DFT results

1. Co2Fe13 in C2/m: DFT-r2SCAN formation energy -0.07 eV atom⁻¹
2. LiLuTe2 in R-3m: r²SCAN0 calculated band gap 2.61 eV
3. Cs2Cu2HfTe4 in C222: DFT-PBEsol directional harmonic mean hole mass ⟨1/mh*⟩⁻¹ 0.886 m_e, median optical transition energy 3.998 eV
4. F2H4MnO2 in C2/m, on the lattice of H4CuO2F2: LDA+U total magnetic moment per atom 0.56 μB/atom
5. CdCu4S4Se4Si2Zn in P1, -0.5% uniaxial strain along [010]: DFT-PBEsol me* 0.13 m_e
6. AsCu3S4 in P-43m, +1% uniaxial strain along [001]: DFT-PBEsol atomic volume 17.9 Å³/atom; vs lab value: unstrained AsCu3S4 (Pmn21): volume 18.27 Å³/atom (diffraction)
7. AlAs2B4P3 in R3m: SCAN+rVV10 formation energy -0.25 eV atom⁻¹
8. Ca3MgN2Sb2Zn2 in Pm: DFT-PBEsol atomic volume 20.0 Å³/atom
9. Ag2AsPd5 in I4/mmm: DFT-r2SCAN atomic volume 15.7 Å³/atom
10. In3Al2As5 in C2/m: PET-OMat-S (machine-learned potential) Hill-averaged shear modulus GH 27.12 GPa, polycrystalline Young's modulus (Hill) 71.14 GPa, ν (Hill average) 0.311, polycrystalline longitudinal sound velocity 4.097 km s⁻¹, transverse wave speed cT in a polycrystalline solid 2.143 km s⁻¹, Debye characteristic temperature from elastic data 255.8 K
11. GeHfMg2O6 in R3, +2.4% uniaxial strain along [0001]: DFT-r2SCAN directional harmonic mean hole mass ⟨1/mh*⟩⁻¹ 1.561 m_e, total energy per atom referenced to zero strain 3.972 meV/atom, uniaxial stress (+ tensile, − compressive) 5.379 GPa
12. CCl3F in Pnma: HSE06+D3(BJ) calculated lowest direct band-gap energy E_dir 6.535 eV